First-principles data

Calculations on ScVH2 (Pmmm) with PBEsol (remark: without LO-TO splitting) yield a maximum zone-center phonon frequency (no LO-TO splitting) of 1481 1/cm. With PET-OMat-S+D3(BJ) (machine-learned potential), we obtain for Tl2Te5 (I4/m) (remark: without LO-TO splitting) a maximum zone-center phonon frequency (no LO-TO splitting) of 150 1/cm. In the lab, Cu (Fm-3m) shows a shear modulus of 46 GPa (99.90% pure), a Young's modulus of 120 GPa (293 K, soft), a C11 of 167 GPa (fcc, 300 K, electromagnetic acoustic resonance) and a C12 of 121.4 GPa (A1, single crystal, 298 K, adiabatic). Calculations on copper with PBE yield a DOS near E_F (about ±0.2 eV) of 0.304 states/eV per atom, an average band velocity magnitude at E_F of 10.91 10⁵ m/s, a Voigt–Reuss–Hill shear modulus of 50.55 GPa, an E_Hill of 135.3 GPa, a C11 of 174.6 GPa and a C12 of 122.1 GPa. With LDA, we obtain for ZnSnO2 (P4mm) a calculated lowest direct bandgap of 1.833 eV. Experimentally, BN (hexagonal, AA' stacking, P63/mmc) has a highest zone-centre phonon of 1366 cm⁻¹ (Raman spectroscopy). With GFN1-xTB (tight binding), we obtain for BN (P-6m2) (remark: without LO-TO splitting) a maximum zone-center phonon frequency (no LO-TO splitting) of 1255 1/cm. With SevenNet-l3i5 (machine-learned potential), we obtain for La2RuAlO6 (R-3) (-0.5% uniaxial strain parallel to [0001]) a volume per atom of 12 A^3/atom. Calculations on half-Heusler HfNiSi (-0.75% (001) biaxial strain) with PBE yield a lowest optical-branch frequency at the BZ center (negative for an imaginary mode) of 238.1 1/cm. Experimentally, unstrained Ta2O5 (Amm2) has a band gap of 4.0 eV (powder, diffuse reflectance). Calculations on tantalum(V) oxide (Pmmn) (+1.5% (001) biaxial strain) with HSE06 yield a calculated band gap E_g of 3.6 eV. With PBE, we obtain for ZrGeSi4N8 (Pm) (+1% uniaxial strain along [001]) an a of 7.921 angstrom, a unit-cell parameter b of 3.029 angstrom, a c of 8.038 angstrom, a density of 3.813 g/cm3, a mean NN distance of 1.775 angstrom and a shortest bond length from Ge to its first coordination sphere of 1.884 angstrom. Calculations on pyrochlore lanthanum dititanate ((110) plane strained biaxially by +3%, remaining dimensions unchanged) with PET-MAD-S 1.6+D3(BJ) (machine-learned potential) yield a strain energy per atom of 29.63 meV/atom and a mean in-plane stress (negative in compression) of 11.45 GPa. Experiment gives Ba2ZrTiO6 (alloy, Pm-3m) a band gap of 3.3 eV (diffuse reflectance). Calculations on Ba2ZrTiO6 (Fm-3m) with r2SCAN0 yield a calculated band gap E_g of 5.0 eV. When unstrained WO3 (P21/c) is measured, the smallest direct gap is 3.5 eV (direct optical gap, photoelectrochemical). Calculations on tetragonal tungstic oxide (P4/nmm) (+0.8% (001) biaxial strain) with HSE06@PBE yield a calculated lowest direct bandgap of 2.212 eV. With LDA, we obtain for Sb2Se2Te (R-3m) (remark: doubtful: it includes the strain energy of another functional's geometry) a ΔH_f of -0.1 eV per atom. Calculations on tin carbide (P3m1) with PBE yield a ΔH_f of 0.8 eV per atom. Experimentally, AlAs (F-43m) has a longitudinal speed of sound of 5.7 km/s (approximate, derived from GaAs/AlAs superlattice line frequencies with elastic model, along growth axis, Raman folded acoustic phonons). Experimentally, AlAs (sphalerite, F-43m) has a Debye temperature of 400 K. Calculations on rock-salt aluminum arsenide with r2SCAN yield a longitudinal wave speed c_L in a polycrystal of 5.631 km s⁻¹, a speed of sound (shear waves, polycrystal) of 3.033 km s⁻¹ and a Debye temperature Θ_D from the average sound velocity of 383.4 K. Calculations on Hg4Zn4S5Se3 (Cm) (+3% uniaxial strain along [100], other dimensions held) with MACE-MPA-0 (machine-learned potential) yield a strain energy per atom of 6.039 meV/atom and a longitudinal stress in uniaxial tension (+) or compression (−) of 2.553 GPa.